Simulation summary

Within r2SCAN+SOC, Ag2KSbSe4 (No. 121) is found to have a computed minimum direct energy gap of 0.879 eV.

Within AM05, BaCl3S3Sr2Tl3 (No. 8) (+1% (001) biaxial strain) is found to have a computed minimum direct energy gap of 2.594 eV.

Ge2NiPtZr2 (No. 160) was studied in GW (G₀W₀@r2SCAN), where its computed minimum direct energy gap equals 1.591 eV.

C3N6Y2 (No. 12) ((001) biaxial strain, ε∥ = -4.5%, ε⊥ = 0) was studied in HISS, where its computed minimum direct energy gap equals 4.214 eV, its strain energy Es equals 37.32 meV per atom and its average in-plane stress (tensile positive) equals -11.63 GPa.

scheelite calcium tungstate (strained +1.12% in shear between [110] and [001]) was studied in r2SCAN meta-GGA, where its computed minimum direct energy gap equals 4.600 eV.

Within HSE06 hybrid DFT, BCuHgTe4Zn (No. 82) is found to have a computed minimum direct energy gap of 1.098 eV and a hole effective mass (harmonic mean over directions) of 0.221 m₀.

Ag2Al2SSe2Te (No. 5) (+0.5% (001) biaxial strain) was studied in AM05, where its computed minimum direct energy gap equals 1.446 eV.

MgZnO2 (P4/mmm) (-1% uniaxial strain along [110]) was studied in PBEsol+D3(BJ), where its computed minimum direct energy gap equals 3.077 eV. Experiment gives MgZnO2 (alloy, P63mc) a band gap of 4.5 eV (film).

Ca2MgPAs (Cmc21) (+0.8% biaxial strain in the (010) plane) was studied in DFT-LDA, where its computed minimum direct energy gap equals 1.355 eV.

Within mBJ, Al2N4SnZn (No. 82) (at the lattice parameters of ZnGa2SnN4) is found to have a computed minimum direct energy gap of 2.508 eV.

H6K2Ti (No. 189) was studied in DD-r2SCANH, where its computed minimum direct energy gap equals 5.302 eV.

C6N4 (tetracyanoethylene) (No. 14) (1 GPa) was studied in r2SCAN+D3(BJ), where its computed minimum direct energy gap equals 2.182 eV.